ordered Ga1.5Al0.5O3 in #8, N_O defect (site 3 of 6), 8.33% N
functional: HSE06@PBE
calculated width of the largest electronic gap close to E_F: 2.369 eV
calculated E_gap (HOMO-LUMO): 1.401 eV
net spin magnetisation per cell: 1 μ_B
maximum spin magnetic moment on a single atom: 0.226 μ_B
expt.: Ga1.5Al0.5O3 (alloy, monoclinic beta, C2/m): band gap 5.15 eV (film, XPS energy loss onset)

ordered WS0.5Se1.5 in #156
functional: r²SCAN+D3(BJ)
calculated width of the largest electronic gap close to E_F: 1.048 eV
calculated E_gap (HOMO-LUMO): 1.048 eV

ordered Sn0.25Si0.25Ge0.5 in #1, Sn_Ge^{×} defect (site 2 of 4), 32-atom cell
functional: r²SCANh
remark: doubtful: the step to a band edge, which was taken from another method's bands, may not hold here
calculated width of the largest electronic gap close to E_F: 0.451 eV
calculated E_gap (HOMO-LUMO): 0.451 eV

SnTiS4 in P-3m1, As substituting for S (next to 3 Ti), 6.25% As
functional: HSEsol
remark: doubtful: a missing or small moment may come from starting with too little spin, or none
calculated width of the largest electronic gap close to E_F: 0.388 eV
calculated E_gap (HOMO-LUMO): 0.000 eV
net spin magnetisation per cell: 0.000 μ_B
maximum spin magnetic moment on a single atom: 0.000 μ_B